DFT results

compound  space group  system  functional  remark  result  lab value
rhombohedral Al5P2As3  R3m  -  vdW-DF2  -  mean electron mass 0.36 electron masses  -
hexagonal AlVC2  P6_3mc  -  DFT-PBEsol  -  lattice constant a 3.295 Å; lattice constant c 9.831 Å; density 3.663 g/cm³; mean distance to the nearest neighbour 1.904 Å; shortest distance between two atoms 1.837 Å  -
hexagonal BiPd(10-10) surface  P6_3/mmc  11.1-Å-thick slab  PET-MAD-S 1.6 (machine-learned potential)  -  surface energy 0.67 J/m²  -
orthorhombic WMoSi4(110) surface  Cmme  3.9-Å-thick slab  DFT-PBE  -  mean distance to the nearest neighbour 2.406 Å; distance between the film's outermost nuclei 3.848 Å; shortest distance between two atoms 2.347 Å  -
B32 sodium thallide(001) surface  -  5.8-Å-thick slab  DFT-PBEsol  doubtful  density of states within about 0.2 eV of the Fermi level 0.994 states/eV per atom  -
monoclinic Pb2TeO5  C2/c  neutral V(O) (site 2 of 3), 32-site supercell, all Δμ = 0 relative to the elemental phases  DFT-PBEsol  doubtful  defect formation energy 2.00 eV  -
rhombohedral ScGeBiTe4  R3m  2D sheet, 1L  DFT-r2SCAN  -  mean electron mass 0.52 electron masses  -
Mo2WO9  Cmmm  -  DFT-PBE  doubtful: the cell and its end members may not have kept one structure  energy of mixing from WO3 and MoO3 in the P6/mmm structure 0.960 meV/atom  -
Sn6Ge3Si5  P1  neutral Sn-on-Si antisite (next to 2 Si and 2 Sn), 28-atom cell, from the pure elements  DFT (LDA)  doubtful: it includes the strain energy of another functional's geometry  defect formation energy -0.10 eV  -
Bi3SbAs2Se3Te6  -  sheet  rVV10  doubtful  electron affinity 5.06 eV  -
rhombohedral Mg4InSb(11-20) surface  R-3m  4.8-Å-thick slab  DFT-PBEsol  -  calculated band gap 0.33 eV  -
cubic Ti4CoIr3Sb4  P-43m  -  PET-OMat-S (machine-learned potential)  -  energy of formation -0.75 eV per atom  -
hexagonal SnGe(10-10) surface  P6_3mc  3.7-Å-thick slab passivated with hydrogen  DFT-PBEsol  -  surface energy relative to the bulk and H2 molecules 0.332 J/m²  -
orthorhombic CrZn2Te3(010) surface  Imm2  6.6-Å-thick slab  DFT-PBE  -  net moment 0.67 μB per atom  -
rhombohedral Mg2Hg2TeSe3  R3m  Br(Se) (site 2 of 3), 1 out of 12  DFT (LDA)  doubtful: it includes the strain energy of another functional's geometry  substitution energy -0.11 eV  -
orthorhombic hafnium germanate(100) surface  Cmmm  9.7-Å-thick slab  DFT (LDA)  -  mean distance to the nearest neighbour 1.890 Å; distance between the film's outermost nuclei 9.054 Å; shortest distance between two atoms 1.788 Å  -
NiAs-type ZrTe  P63/mmc  (11-20) surface, 3.7 Å film  DFT-PBE  -  density of states within about 0.4 eV of the Fermi level 1.248 states/eV per atom  -
Ni3Ti-type HfPd3  -  -  RPBE  -  density of states within about 0.4 eV of the Fermi level 0.153 states/eV per atom  -
orthorhombic Fe2Ni  Immm  -  DFT-PBEsol  -  density of states within about 0.2 eV of the Fermi level 0.829 states/eV per atom; mean Fermi velocity 3.104 10⁵ m/s; spin polarisation near the Fermi level -47.41 %; largest spin moment on one atom 2.522 μB  -
trigonal W2S3Se  P3m1  I(Se) (site 1 of 2), 1 out of 6  r2SCAN+D3(BJ)  -  lattice constant a 3.204 Å; lattice constant c 25.35 Å; mean distance from the doped site to its 3 nearest neighbours 2.805 Å; change in volume per atom 1.130 %  -
CeTe3  Cmcm  sheet, 1 layer  r2SCAN+rVV10  -  work function 4.86 eV  -
double perovskite strontium magnesium tungstate  I4/m  -  DFT-r2SCAN  -  volume 12.4 Å³ per atom  -
GaAlAs2  P1  neutral Ga interstitial, 36-atom cell  DFT-PBEsol  -  calculated widest gap near the Fermi level 0.390 eV; calculated gap between filled and empty levels 0.000 eV  -
orthorhombic CsKTe3  Cmc2_1  -  PW91  -  mean electron mass 0.66 electron masses  -
tetragonal SrAu2O4  I4_1/a  neutral O(i), 28-atom simulation cell  DFT-PBEsol  -  largest shift of a host atom 0.696 Å  -
PbGeO4  Cmmm  (010) surface, 6.9 Å film  revPBE+D3(BJ)  doubtful: it includes the strain energy of another functional's geometry  surface energy 0.90 J/m²  -
Ruddlesden-Popper Sr2MnO4  -  -  DFT-PBEsol  -  calculated widest gap near the Fermi level 0.626 eV; calculated gap between filled and empty levels 0.626 eV  -
hexagonal indium monosulfide  P6_3/mmc  2D sheet, number of layers: 4  r2SCAN+D3(BJ)  -  calculated smallest direct gap 1.498 eV  bulk InS (orthorhombic, Pnnm): smallest direct gap 2.58 eV (single crystal, 10 K, optical absorption)
orthorhombic Ga4SeS3  Imm2  neutral V(Se), 32-site supercell, all Δμ = 0 relative to the elemental phases  PBE+D3  doubtful: it includes the strain energy of another functional's geometry  defect formation energy 2.62 eV  -
tetragonal PdNiGe  P4/nmm  neutral Pd(Ge), 24-atom simulation cell  r2SCAN+rVV10  doubtful  density of states within about 0.4 eV of the Fermi level 0.434 states/eV per atom  -
TiO2-II  Pbcn  (001) surface, 12.2 Å film  r2SCAN+rVV10  -  ionization potential 7.22 eV  TiO2 (P42/mnm): ionisation energy 7.57 eV (single crystal, (001) face, UPS work function plus XPS valence-band edge)
trigonal InGaN2  P3m1  neutral V(In), 36-site supercell, all Δμ = 0 relative to the elemental phases  DFT-PBE  doubtful: it includes the strain energy of another functional's geometry  defect formation energy 5.31 eV  -